First-principles data

Compound	Space group	Case	Theory	Remark	top zone-centre optical mode [cm-1]	lab value
Al₂In₂NP₃	Pmm2	+3% [010] uniaxial strain	DFT-HSE06	without LO-TO splitting	635	-
27R-CSi	-	-3% [11̄00] uniaxial strain	DFT-PBEsol	without LO-TO splitting	953	unstrained CSi (3C (zinc blende), F-43m): highest zone-centre phonon = 797.5 cm⁻¹ (292 K, FTIR reflectance)
AsBrS	P1̄	at 2 gigapascals	PET-OMat-S+D3(BJ) (machine-learned potential)	without LO-TO splitting	340	-
Ru₃W	P4/mmm	-	DFT-r2SCAN	without LO-TO splitting	210	-
PtS6F2	C2/m	-	optB88-vdW	without LO-TO splitting	516	-
PbPdTi₆	Pm3̄	-	PET-OMAD-S (machine-learned potential)	without LO-TO splitting	274	-
CW₂	I4/mcm	-	DFT-r2SCAN	without LO-TO splitting	644	-
Au₃Ca₂Si	R3̄m	cell parameters taken from Ca₂Pd₃Si	MACE-MPA-0 (machine-learned potential)	without LO-TO splitting	274	-
HgIn₂Se₂Te₂	C2	-	PET-OMat-S (machine-learned potential)	without LO-TO splitting	187	-
Rb3NbSeTe3	R3m	-2.4% biaxial strain in the (0001) plane	DFT-r2SCAN	without LO-TO splitting	315	-
Gd₂In	P6₃/mmc	-	DFT-HSE06	without LO-TO splitting	137	-
HfRuIrAl	F-43m	+2% uniaxial strain along [111]	DFT-r2SCAN	without LO-TO splitting	289	-
D03 Fe₃Si	-	-2.4% [110] uniaxial strain	DFT-r2SCAN	without LO-TO splitting	368	-
AuRhSc₂	P4/mmm	-	MACE-MPA-0 (machine-learned potential)	without LO-TO splitting	218	-
AgAsSi	R3m	-	DFT-PBEsol	without LO-TO splitting	452	-
1T-PdSe2	P-3m1	at 15 GPa	DFT-PBEsol	without LO-TO splitting	257	PdSe2 (orthorhombic puckered pentagonal layered, Pbca) at ambient pressure: highest zone-centre phonon = 271.5 cm⁻¹ (300 K, Raman)